Li5Sb (space group R32) (biaxially strained by +1.6% in the (0001) plane, cell otherwise fixed) was studied in PBE, where its mean distance to the nearest neighbour equals 2.900 Å, its shortest distance from Li to its first shell of neighbours equals 2.888 Å and its longest distance from Li to its first shell of neighbours equals 3.178 Å.
wurtzite zinc selenide (space group P6_3mc) ((10-10) biaxial strain, ε = +2.4%) was studied in PBEsol+D3 (remark: without LO-TO splitting), where its highest zone-center phonon equals 228 cm⁻¹. In experiments on unstrained ZnSe (zinc blende, F-43m), the highest zone-centre phonon is 205 cm⁻¹ (powder, 300 K, Raman scattering).
Within PBE, Ta2CN (space group Pmmm) is found to have a density of 14.57 g/cm³, a mean distance to the nearest neighbour of 2.201 Å, a lattice constant a of 3.138 Å, a lattice constant b of 6.317 Å, a lattice constant c of 8.920 Å and a mean distance from the Ta site to its 6 nearest neighbours of 2.228 Å.
NbTaLi2O6 (space group R3) ((0001) biaxial strain, ε = +2.4%) was studied in HSE06@PBE, where its calculated band gap equals 5.37 eV.
Within PBEsol, γ-aluminum hydride (uniaxial strain ε = +1% along [100]) is found to have an energy relative to the unstrained cell of 0.172 meV/atom and a uniaxial stress, positive in tension of 0.721 GPa.
Re2Se4Cl5 (space group P1) was studied in HSE06@PBE, where its magnetic moment equals 0.09 μB per atom.
Within PBEsol, Ca4KAsO3 (space group P-6m2) ((10-10) biaxial strain, ε = -2%) is found to have a hole mass (harmonic mean over directions) of 2.151 m_e.
Within WC, In2Sc3YN6 (space group Cm) (uniaxial strain ∥ [100]: -2.25%, transverse dimensions constant) is found to have a hole mass (harmonic mean over directions) of 0.586 m_e.
HfIn8SiO16 (space group P-1) (P = 6 GPa) was studied in PBE, where its calculated smallest direct gap equals 1.665 eV.
CoCu2Ag (space group P-6m2) was studied in PET-OMat-S (machine-learned potential), where its volume equals 13.3 Å³ per atom.
Within PET-OMAD-S (machine-learned potential), W6Nb (space group C2/m) ((001) biaxial strain, ε = +2%) is found to have an energy relative to the unstrained cell of 16.73 meV/atom and a mean in-plane stress, positive in tension of 8.346 GPa.
Within LDA, silver aluminate (space group P4/mmm) (lattice fixed to that of AgGaO2) is found to have a calculated band gap of 0.00 eV. Measurements on unstrained AgAlO2 (Pna21) find a band gap of 2.95 eV (powder).
Within GLLB-SC, Al5InSb6 (space group P31m) ((10-10) biaxial strain, ε = +2.4%) is found to have a calculated smallest direct gap of 1.253 eV.
Within PBE, Cs2PbSnCl6 (space group P4/mmm) is found to have an elastic constant C13 of 8.15 GPa, an elastic constant C33 of 49.19 GPa and an elastic constant C44 of 5.76 GPa.
Within PET-MAD-S 1.6 (machine-learned potential), GaBP2 (space group P3m1) (uniaxial strain ε = -2% along [0001]) is found to have a volume of 15.5 Å³ per atom.
Ge15Si (space group P3m1) (biaxially strained by +2.4% in the (0001) plane, cell otherwise fixed) was studied in GFN1-xTB (tight binding), where its energy relative to the unstrained cell equals 13.44 meV/atom and its mean in-plane stress, positive in tension equals 3.452 GPa.
PbBaSi2O6 (space group Amm2) was studied in PBE0@PBE, where its calculated smallest direct gap equals 5.367 eV.
Zn4CdS5 (space group P3m1) (biaxially strained by +2% in the (0001) plane, cell otherwise fixed) was studied in PBEsol, where its electron effective mass equals 0.17 electron masses.
La5Ni6Al9 (space group R-3m) was studied in PBE, where its lattice constant a equals 6.445 Å and its lattice constant c equals 33.29 Å.
CuAg2Co (space group P2/m) (biaxially strained by +1.6% in the (010) plane, cell otherwise fixed) was studied in EAM (force field), where its energy relative to the unstrained cell equals 6.894 meV/atom and its mean in-plane stress, positive in tension equals 4.533 GPa.
Within PBEsol, MnGa2O4 (space group Fd-3m) is found to have a shear modulus (Hill average) of 63.42 GPa, a Young's modulus (Hill average) of 170.3 GPa, a largest spin moment on one atom of 4.335 μB, a Poisson's ratio (Hill average) of 0.343 and a longitudinal speed of sound in a polycrystal of 6.803 km/s. Measurements on it find an ordered moment of 3.6 μB (spinel, for Mn, Mn2+ on tetrahedral A sites, neutron diffraction).
Within HSE06@PBE, NaLiS2 (space group P63/mmc) (+3% biaxial strain in the (0001) plane, other dimensions held) is found to have a calculated smallest direct gap of 2.120 eV.
GeSc2TiO6 (space group R3) ((0001) biaxial strain, ε = +2%) was studied in LDA, where its energy relative to the unstrained cell equals 7.642 meV/atom and its mean in-plane stress, positive in tension equals 5.599 GPa.
Within PBEsol, Sn3SSeTe (space group P3m1) is found to have a volume of 26.8 Å³ per atom.